DFT results

* Ba3Ag2Bi4 (C2/m, no. 12): r²SCAN V/N 35.9 Å^3/atom
* MgHgTe2 (Pmn2_1, no. 31), -0.75% [010] uniaxial strain: PET-OMAD-S (machine-learned potential) V/N 33.9 Å^3/atom
* pyrochlore yttrium ruthenate, -1% equibiaxial strain in (001): PBEsol (remark: doubtful) V/N 11.5 Å^3/atom
* caesium lead iodide (Cmcm, no. 63), +1.6% equibiaxial strain in (001): WC V/N 45.0 Å^3/atom [measured: unstrained CsPbI3 (Pnma): volume = 44.39 Å³/atom (293 K, diffraction)]
* ZrTaSnS6 (Cm, no. 8), +1% equibiaxial strain in (001): r²SCAN+D3(BJ) V/N 22.2 Å^3/atom
* Co4N (Pm-3m), at 16 GPa: SCAN V/N 9.5 Å^3/atom
* CdHg3Zn4Se8 (P3m1, no. 156): r²SCAN V/N 25.9 Å^3/atom
* CeCu2Pb2 (I4/mmm): LDA V/N 21.4 Å^3/atom
* BaAgNaSe2 (Cmme, no. 67): LDA V/N 25.2 Å^3/atom
* Cd2STe (R3m, no. 160), R3m ordered phase, 12% dissimilar pairs: Stillinger-Weber (force field) V/N 29.1 Å^3/atom
* Co3PtAl4 (Im-3m, no. 229): MS-B86bl V/N 12.4 Å^3/atom
* 87R-SiC (R3m), -0.75% uniaxial strain along [1-100]: r²SCAN V/N 10.3 Å^3/atom [measured: unstrained SiC (R3m): volume = 10.34 Å³/atom (diffraction)]
* Nb4Co3 (P6/mmm, no. 191): r²SCAN V/N 14.4 Å^3/atom
* NbPt2Se6 (C2/m, no. 12): rev-vdW-DF2 V/N 22.3 Å^3/atom
* Al3Se2 (R-3m, no. 166): LDA V/N 19.0 Å^3/atom
* Ti2AlC MAX phase (P63/mmc), +3% biaxial strain in the (10-10) plane: HSE03 V/N 14.4 Å^3/atom
* TiSi3NbC5 (P3m1, no. 156), -1% [0001] uniaxial strain: CHGNet 0.3.0 (machine-learned potential) V/N 11.6 Å^3/atom
* Ta2Ru7Co (P3m1): HSE06 (remark: doubtful) V/N 14.1 Å^3/atom
* Pb3SnSe4 (C2/m, no. 12), at 3 gigapascals: PBEsol V/N 26.5 Å^3/atom
* TiVPt2Se8 (P2/m): r²SCAN+rVV10 V/N 21.6 Å^3/atom
* Hf4Nb4Mo (I4/mmm, no. 139), +2.4% [100] uniaxial strain: r²SCAN V/N 19.6 Å^3/atom
* InAl2C (P6_3/mmc, no. 194), at 6 gigapascals: PBEsol V/N 14.0 Å^3/atom
* PtAu4Ag4 (I4/mmm, no. 139): PBEsol V/N 16.5 Å^3/atom
* MnSbS2Br (C2/m, no. 12): r²SCAN V/N 23.5 Å^3/atom [measured: volume = 23.38 Å³/atom (diffraction)]